Computed values

Q: What does GGA-PBE give for Ti5C2N3 (#166) ((0001) in-plane biaxial strain of -3%)?
A: The electronic density of states near the Fermi level (within about 0.2 eV) is 0.312 states/eV per atom.

Task: estimate the AM05 result for MnFe2Ni3 (P2/m) (-1.5% biaxial strain in the (001) plane).
Answer: electronic density of states near the Fermi level (within about 0.2 eV) 1.033 states/eV per atom, spin polarisation near the Fermi level 26.24 % and max. atomic spin moment ms 2.360 μ_B

Task: estimate the GGA-PBE result for B2 ZnAu (#221) (4 GPa).
Answer: electronic density of states near the Fermi level (within about 0.2 eV) 0.233 states/eV per atom and average vF 14.90 10⁵ m/s

Q: What does GGA-PBE give for Fe2SeTe (#187) (+3% uniaxial deformation along [1-100])?
A: The electronic density of states near the Fermi level (within about 0.2 eV) is 0.972 states/eV per atom, the spin polarisation near the Fermi level is -28.72 % and the max. atomic spin moment ms is 1.742 μ_B.

Q: What does revTPSS give for ZnCdAl (P4mm)?
A: The electronic density of states near the Fermi level (within about 0.2 eV) is 0.285 states/eV per atom.

Q: What does GGA-PBEsol give for Sn2InAu2Ag3 (#6) (-2.4% uniaxial deformation along [001])?
A: The electronic density of states near the Fermi level (within about 0.2 eV) is 0.303 states/eV per atom, the strain energy is 0.748 meV/atom and the applied uniaxial stress (σ > 0 for tension) is -0.566 GPa.

Q: What does GGA-PBE give for NbTa3HfC5 (#44)?
A: The electronic density of states near the Fermi level (within about 0.2 eV) is 0.289 states/eV per atom.

Task: estimate the r²SCAN result for Nb3As (#223) ([001]–[110] shear strain: +3.38%) (remark: doubtful).
Answer: electronic density of states near the Fermi level (within about 0.2 eV) 0.414 states/eV per atom

Q: What does LDA give for Pt3YB (#221) (lattice fixed to that of YRh3B)?
A: The electronic density of states near the Fermi level (within about 0.2 eV) is 0.563 states/eV per atom.

Task: estimate the WC result for NbN (#225).
Answer: electronic density of states near the Fermi level (within about 0.2 eV) 0.436 states/eV per atom, average vF 8.940 10⁵ m/s, modulus of rigidity (Hill average) 131.9 GPa, Young's modulus (Voigt–Reuss–Hill average) 348.8 GPa, stiffness matrix element C11 685.4 GPa and stiffness matrix element C12 146.9 GPa
As measured, it has a shear modulus of 165 GPa (Voigt average of elastic constants measured by neutron scattering), a Young's modulus of 400 GPa (sound velocity), a C11 of 608 GPa (295 K, neutron scattering) and a C12 of 134 GPa (295 K, neutron scattering).

Task: estimate the GGA-PBE result for TcN (P63/mmc) (+2.4% biaxial strain in the (0001) plane).
Answer: electronic density of states near the Fermi level (within about 0.2 eV) 0.706 states/eV per atom, average vF 5.183 10⁵ m/s, strain energy 12.60 meV/atom and mean in-plane stress σ∥ (positive = tensile) 9.794 GPa

Q: What does rSCAN give for AlIn2NSb2 (#156)?
A: The electronic density of states near the Fermi level (within about 0.2 eV) is 0.173 states/eV per atom.

Q: What does TPSS give for Se (C2/m) (at 0.5 GPa) (remark: doubtful)?
A: The electronic density of states near the Fermi level (within about 0.2 eV) is 0.144 states/eV per atom.

Task: estimate the GGA-PBE result for B2 TiAu (Pm-3m).
Answer: electronic density of states near the Fermi level (within about 0.2 eV) 1.156 states/eV per atom, average vF 2.744 10⁵ m/s, spin polarisation near the Fermi level 24.49 % and max. atomic spin moment ms 0.611 μ_B
Experiment gives TiAu (orthorhombic Pmma) an ordered moment of 0.15 μB (for Ti, neutron diffraction).

Q: What does GGA-PBEsol give for W3Nb (#65) ((001) in-plane biaxial strain of +1.5%)?
A: The electronic density of states near the Fermi level (within about 0.2 eV) is 0.406 states/eV per atom, the strain energy is 9.793 meV/atom and the mean in-plane stress σ∥ (positive = tensile) is 6.672 GPa.

Task: estimate the GGA-PBEsol result for AgRu (#166).
Answer: electronic density of states near the Fermi level (within about 0.2 eV) 1.288 states/eV per atom, average vF 3.731 10⁵ m/s and max. atomic spin moment ms 0.000 μ_B